At the HSEsol level, ilmenite-type calcium stannate shows a calculated band gap E_g of 4.36 eV. In the lab, it shows a band gap of 4.4 eV (powder, optical absorption). At the mBJ level, InGaAl2O6 in Cm, #8 shows a calculated band gap E_g of 4.41 eV. According to PBE, the SnSiC2 (11-20) surface in P63mc, #186 (slab thickness = 8.4 Å) has a calculated band gap E_g of 0.38 eV. At the r2SCAN level, a 2D slab of CuScAsCl in R3m, #160 (thickness 1 layer) shows a calculated band gap E_g of 0.00 eV. At the HSE06 level, Al2PSb in R3m, #160 shows a calculated band gap E_g of 1.13 eV. According to HSE06@PBE, the GeSiO4 (100) surface in P-421m, #113 (slab thickness = 8.7 Å) has a calculated band gap E_g of 4.60 eV. At the r2SCAN+D3(BJ) level, the alpha-aluminum (001) surface (slab thickness = 22.1 Å) shows a calculated band gap E_g of 0.00 eV. Experiment gives bulk Al (Fm-3m) a band gap of 0 eV (a metal, no gap). At the HSE06@PBE level, BaPbSSe in R3m, #160 shows a calculated band gap E_g of 2.32 eV. At the HSE06@PBE level, chalcopyrite silver gallium sulfide in I-42d, #122 shows a calculated band gap E_g of 1.93 eV. Experiment gives it a band gap of 2.7 eV (300 K, thermal gap). At the rev-vdW-DF2 level, the TaTi (110) surface in Pm-3m, #221 (slab thickness = 6.9 Å) shows a calculated band gap E_g of 0.00 eV. According to PBE, Mg5HgSSe5 in Cm has a calculated band gap E_g of 1.69 eV. At the r2SCAN+D3(BJ) level, a 2D slab of Ga2SeS in R3m, #160 (3 monolayers) shows a calculated band gap E_g of 1.76 eV. According to vdW-DF-C09, a 2D slab of Hf4ZrSe10 in C2/m, #12 (thickness 1 layer) has a calculated band gap E_g of 0.62 eV. According to PBE, zinc-blende CdTe in F-43m has a calculated band gap E_g of 0.75 eV. Experiment gives it a band gap of 1.47 eV (zinc blende, 298 K). According to HSE06@PBE, Zn2GeSiN4 in P21, #4 has a calculated band gap E_g of 4.18 eV. At the PBE level, the GaAlSbBi (11-20) surface in R3m, #160 (slab thickness = 9.0 Å) shows a calculated band gap E_g of 0.57 eV. According to HSE06@PBE, the alpha-silver aluminate (11-20) surface (slab thickness = 4.3 Å) has a calculated band gap E_g of 2.82 eV. As measured, bulk AgAlO2 (3-layer polytype, R-3m) has a band gap of 3.2 eV (powder, diffuse reflectance). At the optB88-vdW level, the (100) surface of C54 TiSi2 in Fddd (4.8 Å film) shows a calculated band gap E_g of 0.00 eV. As measured, bulk TiSi2 (face-centred orthorhombic, Fddd) has a band gap of 0 eV (a metal, no gap). At the PBE level, a (0001)-oriented film of Mg3Au (approx. thickness 13 Å, Hg instead of the outermost Mg) shows a calculated band gap E_g of 0.00 eV. According to r2SCAN, the zinc tin nitride (11-20) surface in P3m1, #156 (slab thickness = 5.1 Å) has a calculated band gap E_g of 0.42 eV. At the HSE06@PBE level, the β-sodium disulfide (11-20) surface (slab thickness = 6.8 Å) shows a calculated band gap E_g of 2.32 eV. At the PBE level, the In3PAsSb (100) surface in Imm2, #44 (slab thickness = 6.6 Å) shows a calculated band gap E_g of 0.27 eV. According to PBEsol, the (11-20) surface of In3P2As in P3m1 (10.5 Å film) has a calculated band gap E_g of 0.92 eV. At the r2SCAN level, the (100) surface of LaAgOS in P4/nmm (16.4 Å film) shows a calculated band gap E_g of 1.43 eV. At the HSE06@PBE level, the alpha-quartz beryllium fluoride (0001) surface in P3121, #152 (slab thickness = 8.8 Å) shows a calculated band gap E_g of 9.44 eV. According to LDA, Cd3Hg2S2Te3 in Cm, #8 has a calculated band gap E_g of 0.00 eV. According to HSE06@PBE, the monoclinic gallium oxide (100) surface (slab thickness = 17.9 Å) has a calculated band gap E_g of 3.98 eV. As measured, bulk Ga2O3 (β, C2/m) has an optical gap of 4.7 eV (single crystal, (100) face, UV transmission). According to HSE06@PBE, a 2D slab of InGaS2 in P-3m1, #164 (2 monolayers) has a calculated band gap E_g of 2.32 eV. According to PBE, Pb5S2Se3 in I4/mmm, #139 has a calculated band gap E_g of 0.27 eV. At the HSE06@PBE level, the monoclinic sodium hydroxide (010) surface (slab thickness = 8.4 Å) shows a calculated band gap E_g of 4.30 eV. According to PW91, the HfTiSi2 (010) surface in Pmc21, #26 (slab thickness = 10.2 Å) has a calculated band gap E_g of 0.00 eV. At the WC level, WVO4 in Cmmm, #65 shows a calculated band gap E_g of 0.00 eV.